Calculated properties

GGA-PBEsol predicts that Si2GeSn [Cm] (+0.5% biaxial strain in the (001) plane) has an electronic density of states near the Fermi level (within about 0.4 eV) of 0.096 states/eV per atom, an E_strained − E_unstrained of 0.508 meV/atom and a direction-averaged in-plane stress σip (positive for tension) of 0.803 GPa. GGA-PBE predicts that FeAl [Pm-3m] has an electronic density of states near the Fermi level (within about 0.2 eV) of 1.107 states/eV per atom, an average electron speed at the Fermi level of 3.008 10⁵ m/s, a spin polarization ratio near the Fermi energy of -79.19 % and a largest single-site spin moment (m_max) of 0.793 μB. In experiments on it, the ordered moment is 0 μB (for Fe). r²SCAN predicts that PbSi7C4Ge4 [P3m1, no. 156] has a calculated VBM–CBM gap of 0.00 eV. GGA-PBE predicts that HoCo2BSi [Cmcm, no. 63] has a V/N of 13.4 Å^3/atom. r²SCAN gives ε-tetramanganese nitride a total magnetic moment per atom of 2.83 Bohr magnetons per atom. In the lab, it shows a saturation moment per atom of 0.192 μB (0 K). GGA-PBEsol gives ZnCdSi2O6 [Cm, no. 8] (-1.5% biaxial strain in the (010) plane) a lattice parameter along the a axis of 11.36 Å, a lattice constant b of 2.864 Å, a unit cell dimension c of 5.878 Å, a ρ of 5.808 g/cm3, an average distance from each atom to its closest neighbor of 1.810 Å and a minimum first-shell distance around Zn of 1.921 Å. GGA-PBE predicts that Ba2ZrHfO6 [P4/mmm, no. 123] has a me* of 0.51 m0. PET-OMAD-S (machine-learned potential) predicts that MoN (molybdenum mononitride) [P63/mmc, no. 194] has a V/N of 9.8 Å^3/atom. Measurements on MoN (P63mc) find a volume of 10.01 Å³/atom (diffraction). GGA-PBE gives Ba2OI2 [Cmmm, no. 65] (remark: doubtful) a calculated VBM–CBM gap of 2.64 eV. GGA-PBEsol predicts that L12 TiPd3 [Pm-3m] has a lowest optical-branch frequency at the BZ center (negative for an imaginary mode) of 143.9 cm⁻¹. GGA-PBE gives Zn3STe2 [Cm, no. 8] (+3% biaxial strain in the (010) plane, other dimensions held) a direction-averaged in-plane stress σip (positive for tension) of 3.143 GPa. GGA-PBE gives ZrSi (zirconium monosilicide) [Cmcm, no. 63] a V/N of 20.7 Å^3/atom. In experiments on ZrSi (Cmcm), the volume is 17.49 Å³/atom (diffraction). PW91 predicts that w-boron nitride [P63mc, no. 186] has an elastic Debye temperature θD of 1897 K. In the lab, it shows a Debye temperature of 1460 K (w-BN (wurtzite)). GGA-PBE gives GaSnC2 [R-3m] (at 7.5 GPa) a V/N of 11.7 Å^3/atom. revTPSS predicts that Mg10TlIn [C2, no. 5] (-1.2% biaxial strain in the (001) plane) has an electronic density of states near the Fermi level (within about 0.4 eV) of 0.390 states/eV per atom. GGA-PBEsol gives CoTi2P2Cl2 [Cm, no. 8] a mean distance between the cobalt site and the 5 closest atoms of 2.217 Å.